{"formula": "Sc3Ga2Al3N8", "sg": "Pm, no. 6", "xc": "DFT-r2SCAN", "ΔE_f [eV/atom]": -1.45}
{"formula": "InGaAlAs3", "sg": "P3m1, no. 156", "xc": "PET-OMat-S (machine-learned potential)", "ΔE_f [eV/atom]": -0.32}
{"formula": "Sn4Ge3", "sg": "C2/m", "xc": "DFT-PBE", "ΔE_f [eV/atom]": 0.19}
{"formula": "TiCrSi2", "sg": "Imm2, no. 44", "xc": "MACE-MPA-0 (machine-learned potential)", "ΔE_f [eV/atom]": -0.30}
{"formula": "GeSb2Se4", "sg": "R3m", "xc": "DFT (LDA)", "ΔE_f [eV/atom]": -0.26}
{"formula": "MnFe2Ni3", "sg": "Pmmm, no. 47", "xc": "MACE-MPA-0 (machine-learned potential)", "ΔE_f [eV/atom]": -0.05}
{"formula": "NbSnS4", "sg": "P2/m, no. 10", "case": "2D form, 1L nanosheet", "xc": "optB88-vdW", "ΔE_f [eV/atom]": -0.69}
{"formula": "gamma-titanium monoaluminide", "xc": "PET-MAD-S 1.6 (machine-learned potential)", "ΔE_f [eV/atom]": -0.46, "experiment": "formation enthalpy = -72.7 kJ/mol"}
{"formula": "WMo3S6Se2", "sg": "Pm, no. 6", "xc": "DFT (LDA)", "remark": "doubtful: it includes the strain energy of another functional's geometry", "ΔE_f [eV/atom]": -0.97}
{"formula": "diplatinum silicide", "sg": "Pnma, no. 62", "xc": "DFT-PBE", "remark": "doubtful: it includes the strain energy of another functional's geometry", "ΔE_f [eV/atom]": -0.59, "experiment": "Pt2Si (I4/mmm): formation enthalpy = -213.4 kJ/mol"}
{"formula": "Cu2Sb-type manganese aluminum germanide", "sg": "P4/nmm, no. 129", "xc": "DFT-PBE", "remark": "doubtful: it includes the strain energy of another functional's geometry", "ΔE_f [eV/atom]": -0.21}
{"formula": "2H-carborundum", "xc": "MS2", "remark": "doubtful: it includes the strain energy of another functional's geometry", "ΔE_f [eV/atom]": -0.23, "experiment": "SiC (cubic, beta, F-43m): formation enthalpy = -65.3 kJ/mol, or -0.338 eV/atom (298.15 K)"}